[PBEsol] GaAlNAs (R3m): lowest Γ-point phonon frequency excluding acoustic modes (imaginary reported as negative) = 51.58 cm^-1
[r2SCAN0+SOC] Y2AlInO6 (P21/c), on the lattice of Sc2AlInO6: calculated lowest direct band-gap energy E_dir = 8.239 eV
[HSE06] MgHg2ZnTe4 (R3m): conduction-band effective mass = 0.06 m₀
[LDA] MgTiGa2 (P4/mmm), +1.6% uniaxial strain along [001], other dimensions held: calculated energy band gap = 0.00 eV
[PET-MAD-S 1.6 (machine-learned potential)] Cs4AuCuAs2 (C2/m): lowest Γ-point phonon frequency excluding acoustic modes (imaginary reported as negative) = 37.11 cm^-1
[PBEsol] K2AuH (R-3m): formation energy from the elements = -0.10 eV per atom
[PET-OMAD-S (machine-learned potential)] ScAl3Ir4 (Im-3m): shear modulus (VRH average) = 114.7 GPa, VRH Young's modulus = 292.1 GPa, ω_max(Γ) of the simulation cell = 341.9 cm^-1, enthalpy of mixing ΔH_mix from the Pm-3m end members ScIr and AlIr = -9.161 meV atom⁻¹, Poisson's ratio from the Hill-averaged bulk and shear moduli = 0.274, isotropic aggregate VP = 5.272 km s⁻¹
[r2SCAN+D3(BJ)-ATM] KBiSe2 (R3m): directionally averaged hole effective mass (harmonic mean) = 1.260 m₀
[PET-OMat-S (machine-learned potential)] kesterite CdAg2SnS4: compression modulus = 50 GPa
[HSE06] HZnOF (Pnma), +3% shear strain between [100] and [010]: calculated lowest direct band-gap energy E_dir = 4.766 eV, total energy per atom referenced to zero strain = 0.869 meV atom⁻¹, shearing stress (τ) = 0.972 GPa
[GFN1-xTB (tight binding)] lonsdaleite germanium (remark: without LO-TO splitting): highest Γ-point phonon frequency = 232 cm^-1 [observed: highest zone-centre phonon = 299 cm⁻¹ (4-layer polytype, powder, Raman)]
[LDA] SiTeS (I212121) (remark: doubtful: it includes the strain energy of another functional's geometry): enthalpy of mixing ΔH_mix from the I-42d end members SiS2 and SiTe2 = 33.96 meV atom⁻¹
[r²SCAN] In6NP5 (Pmm2): formation energy from the elements = -0.26 eV per atom
[PBEsol] ordered Sn0.5Ge0.4Si0.1 (Imm2): DOS near EF (about ±0.2 eV) = 0.095 states/eV per atom
[HISS] lithium niobite (LiNbO2), -2% biaxial strain in the (10-10) plane: lowest Γ-point phonon frequency excluding acoustic modes (imaginary reported as negative) = 78.64 cm^-1
[vdW-DF-cx] Sc6WO12 (R-3): calculated lowest direct band-gap energy E_dir = 3.339 eV
[r2SCAN+SOC] Hf4AlPC2 (P-6m2): formation energy from the elements = -1.01 eV per atom
[r2SCAN+SOC] VRh (Cmmm): atomic volume = 13.4 Å³/atom [observed: VRh (P4/mmm): volume = 13.58 Å³/atom (diffraction)]
[PET-OMAD-S+D3(BJ) (machine-learned potential)] LiAgGa2Te4 (I-42m): formation energy from the elements = -0.31 eV per atom
[HSE12s] Li4IrCu (I422): calculated energy band gap = 0.00 eV
[HSEsol] CdZn2Se3 (P31m): calculated lowest direct band-gap energy E_dir = 1.843 eV
[r2SCAN+rVV10] Sc2MoSi5 (I4mm): DOS near EF (about ±0.2 eV) = 0.502 states/eV per atom
[HSE06] ScIrSi3 (I4mm): calculated energy band gap = 0.00 eV
[PBEsol] Mn3NiAs (P-4m2) (remark: doubtful): density = 6.143 g/cc, mean distance to the closest neighbouring atom = 2.354 Å, lattice constant a = 3.826 Å, c = 5.511 Å, average nearest-neighbor distance at the 8-coordinate Ni site = 2.539 Å
[r²SCAN] MgCa2F6 (P-31m): static dielectric constant = 6.6
[HSE06] Ti4AsSbBi2 (P2/m): formation energy from the elements = -0.38 eV per atom
[PET-OMat-S (machine-learned potential)] Mo3Cu2Al3 (P3m1): formation energy from the elements = 0.04 eV per atom
[PBE0+SOC] Al2GeS (I-42d), -1% biaxial strain in the (110) plane: atomic volume = 21.6 Å³/atom
[PET-MAD-S 1.6 (machine-learned potential)] BaCaLi2P2 (P-3m1): lowest Γ-point phonon frequency excluding acoustic modes (imaginary reported as negative) = 84.37 cm^-1, isotropic average of the lattice thermal conductivity tensor at room temperature = 1.529 W m⁻¹ K⁻¹, κL perpendicular to c at room temperature = 1.810 W m⁻¹ K⁻¹, phonon thermal conductivity along the c-axis at room temperature = 0.967 W m⁻¹ K⁻¹, average κL at room temperature (isotopically pure) = 1.547 W m⁻¹ K⁻¹
[MS-B86bl] Sn5Si2C (Cmm2): DOS near EF (about ±0.2 eV) = 0.365 states/eV per atom
[HSE06] TiNbCu6 (P4/mmm): C33 = 176.8 GPa, C44 = 85.12 GPa, Poisson's ratio from the Hill-averaged bulk and shear moduli = 0.364, isotropic aggregate VP = 5.065 km s⁻¹, vt (polycrystal) = 2.340 km s⁻¹, Debye characteristic temperature from elastic data = 332.8 K
[PBEsol] V3In (Pm-3n): lowest Γ-point phonon frequency excluding acoustic modes (imaginary reported as negative) = 78.15 cm^-1